Simulation summary

rhombohedral Hg₅Se₄Te in R3m, -1.2% [0001] uniaxial strain; r2SCAN+D3(BJ)-ATM; volume: 30.2 Å³/atom
tetragonal RbAuC₂ in P4/mmm; PBEsol+D3(BJ); volume: 24.5 Å³/atom
rhombohedral As₂Te₃, biaxially strained by +1.6% in the (0001) plane; DFT (LDA); volume: 26.9 Å³/atom [measured: unstrained As2Te3 (C2/m): volume 28.25 Å³/atom (diffraction)]
trigonal Sn₂GeSe₃ in P3m1, biaxially strained by -1.6% in the (112̄0) plane; DFT (LDA); volume: 23.7 Å³/atom
monoclinic CdZn₃S₂Se₂ in Pm; DFT-r2SCAN; volume: 22.5 Å³/atom
monoclinic CdBiSbF₈ in Cm; PET-MAD-S 1.6+D3(BJ) (machine-learned potential); volume: 15.1 Å³/atom
Tl2MnSnS4 in I-42m; N12; volume: 24.5 Å³/atom
Sr3Hf2PbO9 in P-3m1; r2SCAN+rVV10; volume: 14.2 Å³/atom
orthorhombic GeSi₂ in Imma, +0.5% [010] uniaxial strain; DFT-r2SCAN; volume: 21.0 Å³/atom
tetragonal CrMoPt₄ in P4/mmm; DFT-HSE06; volume: 14.4 Å³/atom
rhombohedral La₂AsSe in R3̄m; DFT-r2SCAN; volume: 29.2 Å³/atom
monoclinic GaAlS₂Se in Cm, biaxially strained by -0.5% in the (100) plane; rVV10; volume: 23.1 Å³/atom
monoclinic In₄Sb₃P in Cm; DFT-r2SCAN; volume: 32.7 Å³/atom
Ti2PtCuIn2 in P-6m2; DFT-HSE06; volume: 17.0 Å³/atom
cubic Mn₂FeIn in F4̄3m; DFT-PBEsol (remark: not the ground state); volume: 13.6 Å³/atom
Sc3InN4 in I4/mmm; PET-OMat-S+D3(BJ) (machine-learned potential); volume: 11.6 Å³/atom